Calculated properties

Within PBE+D3(BJ), ordered K4Sb0.5P2.5 (#38) is found to have an average volume per atom of 30.4 Å3/atom. Within r2SCAN, ordered Mg0.25Cd0.25Zn0.5O (#38) is found to have a calculated bandgap energy of 1.15 eV. the ordered Sn0.5Ge0.5O2 (001) surface (#13) (5.1 Å thick) was studied in PBE+D3(BJ), where its conduction band minimum below the vacuum level equals 5.86 eV. Within r2SCAN, SrEuGe4 (#119) is found to have a net magnetization of 1.14 μ_B/atom. Within PBEsol, a (001) film of Ni2Cu3 (about 12 Å thick ({110} on the underlying cubic axes)) is found to have a lattice constant a of 2.489 Å, a unit-cell edge length b of 3.543 Å, a mean nearest-neighbour distance of 2.450 Å and an out-of-plane distance between the outermost atoms of 11.03 Å. Within PBE0@PBE, a free-standing 2D crystal of LiBiCl2Br2 (#65) (layer count 5) is found to have a valence band maximum below the vacuum level of 7.74 eV. Within PBE, the AgCuS (100) surface (#63) (3.9 Å thick) is found to have a conduction band minimum below the vacuum level of 2.95 eV. HfC (#139) (ε_biaxial = -0.8%, strain plane (001)) was studied in revPBE, where its DOS within ~0.4 eV of EF equals 0.138 states/eV per atom. As measured, undoped K2PdCl4 (P4/mmm) has an optical gap of 1.83 eV (single crystal, 8 K, optical absorption). A neutral K monovacancy (V_K) in K2PdCl4 (#123) (28-atom simulation cell, +0.75% equibiaxial strain parallel to (001)) was studied in HSEsol, where its calculated largest Eg near the Fermi energy equals 2.652 eV, its total magnetic moment per cell equals 1 μ_B and its maximum site-projected spin moment equals 0.124 μ_B. Within r2SCAN+D4, a N-on-O substitution (N_O) in rh-In2O3 (16.7% N doping) is found to have a total magnetic moment per cell of 1 μ_B and a maximum site-projected spin moment of 0.578 μ_B. A Pb-on-Pt substitution (Pb_Pt) in Fe6PtPd (#123) (1/4 substitution) was studied in PBE (remark: doubtful), where its total magnetic moment per cell equals 65.72 μ_B. A neutral O vacancy (next to 3 Mg and 1 Zn) in MgZnO2 (R3m) (28-atom cell, from the pure elements) was studied in PBE, where its formation energy E_f equals 5.29 eV. Within HSE06@PBE, a Si-on-B substitution (Si_B) in a sheet of BN (1/16 substitution) (remark: doubtful) is found to have a valence band maximum below the vacuum level of 5.09 eV. Experiment gives bulk AgGaTe2 (chalcopyrite, I-42d) a band gap of 1.32 eV (300 K). Within HSE06, the AgGaTe2 (110) surface (#122) (6.7 Å thick) is found to have a calculated direct band gap of 1.644 eV. The (100) surface of WMoSi4 (C2/m) (15.6 Å film) was studied in PBE (remark: doubtful: it includes the strain energy of another functional's geometry), where its surface energy per unit area equals 2.50 J m⁻². When SiO2 (P6222) is measured, the volume is 13.23 Å³/atom (diffraction). Within r2SCAN+D3(BJ), SiO2 (#180) is found to have an average volume per atom of 13.6 Å3/atom.